Computed values

| Formula | Symmetry | Case | Functional | Remark | Result | experiment |
|---|---|---|---|---|---|---|
| EuZn2P2 | P-3m1 | - | B3LYP | - | magnetization M 1.40 Bohr magnetons per atom | saturation moment per atom 1.4 μB (trigonal anti-La2O3 (CaAl2Si2) type, single crystal, in a saturating field, magnetisation versus field) |
| triclinic copper tungstate | - | - | r²SCAN0 | - | calculated minimum direct band gap 5.01 eV | - |
| SnGa₄Ba₄Se₁₂ | #114 | - | r²SCAN+rVV10, corrected for spin-orbit coupling | - | ΔE_f -1.39 eV atom⁻¹ | - |
| bcc cesium | - | - | DFT (LDA) | from a calculation that gave no moduli | c11 2.8 GPa; c12 2.3 GPa; c13 2.3 GPa; c33 2.8 GPa; c44 1.9 GPa; c66 1.9 GPa | C11 2.47 GPa (bcc), C12 2.06 GPa (cubic, single crystal, 78 K), C44 1.5 GPa (bcc, 298 K) |
| tetragonal BaTiO3 | P4mm | on the r2SCAN structure | GLLB-SC | - | calculated minimum direct band gap 4.16 eV | smallest direct gap 3.05 eV (tetragonal, single crystal, 298 K, from k^2 extrapolation, optical absorption edge) |
| CuHgSe₂O₆ | #14 | - | r²SCAN+D4 | - | m_spin(Cu) 0.68 μ_B | - |
| cubic spinel zinc gallate | - | on the r2SCAN structure | G₀W₀@r²SCAN, plus r²SCAN's shift by spin-orbit coupling | - | calculated E_g 4.98 eV | - |
| chalcopyrite copper iron sulfide | - | on the r2SCAN structure | GLLB-SC | - | calculated E_g 1.79 eV | band gap 0.53 eV (chalcopyrite) |